DFT results

## AlScO3 (R32)
DFT-PBEsol results
formation energy: -3.30 eV/atom

## CoAg (P-6m2)
DFT-PBEsol results
bulk modulus B_0: 157 GPa

## α-Sr3P2O8
DFT-PBEsol results
average volume per atom: 12.6 Å^3/atom
expt.: volume 12.69 Å³/atom (diffraction)

## wurtzite BeTe, -0.75% uniaxial strain along [11-20]
DFT-PBEsol results
a: 3.952 Å
c: 6.534 Å
mass density: 5.160 g/cm³
average nearest-neighbor distance: 2.421 Å
shortest Te nearest-neighbour distance: 2.421 Å
largest Te–ligand distance in the first coordination shell: 2.437 Å
expt.: unstrained BeTe (F-43m): density 5.09 g/cm³

## Sc2CaSi2O8 (P-3c1), -0.8% biaxial strain in the (0001) plane
DFT-HSE06 results
calculated E_g (direct): 6.369 eV

## TiCaO3 (Pnma), on the lattice of CaMnO3
DFT-r2SCAN results
calculated electronic band gap: 2.95 eV
expt.: unstrained TiCaO3 (orthorhombic perovskite, Pnma): band gap 3.62 eV (powder, 300 K, UV-vis diffuse reflectance)

## anatase-type ZrO2
TPSS results
remark: doubtful: it includes the strain energy of another functional's geometry
formation energy: -3.48 eV/atom
expt.: ZrO2 (phase not stated): formation enthalpy -1080 kJ/mol (298 K)

## SiO2 (Fddd)
DFT-PBEsol results
remark: without LO-TO splitting
ω_max(Γ): 1242 cm^-1
expt.: SiO2 (rutile (stishovite), P42/mnm): highest zone-centre phonon 967 cm⁻¹ (Raman scattering)

## Ta3TiO8 (P2/m)
DFT-HSE06 results
magnetic moment: 0.12 μ_B/atom

## Zn2Cd2S3Se (P3m1), +1.5% biaxial strain in the (0001) plane
B3LYP results
calculated E_g (direct): 2.196 eV

## Cd8S2Se3Te3 (Pmm2)
SevenNet-l3i5 (machine-learned potential) results
average volume per atom: 27.0 Å^3/atom

## ordered Si0.5Ge0.3Sn0.2 (R3m), -2.4% uniaxial strain along [0001]
DFT-r2SCAN results
a: 4.075 Å
c: 48.57 Å
mass density: 4.248 g/cm³
average nearest-neighbor distance: 2.416 Å
shortest Si nearest-neighbour distance: 2.326 Å
largest Si–ligand distance in the first coordination shell: 2.552 Å

## Hf2SSeTe2 (P3m1), on the lattice of Mo2SSeTe2
DFT (LDA) results
density of states within about 0.2 eV of the Fermi energy: 0.856 states/eV per atom

## Sr2TiFeO6 (P4/mmm)
DFT-PBEsol results
mass density: 5.537 g/cm³
average nearest-neighbor distance: 2.053 Å
a: 5.379 Å
c: 3.886 Å
⟨d_NN⟩ (Ti site, 6-fold coordination): 1.940 Å

## ZnMnS2 (Cm)
DFT-PBE results
remark: doubtful
hole eff. mass (directional harmonic avg.): 0.901 mₑ

## CsRbCl2 (P4/mmm), +1% biaxial strain in the (001) plane
PET-MAD-S 1.6 (machine-learned potential) results
average volume per atom: 33.5 Å^3/atom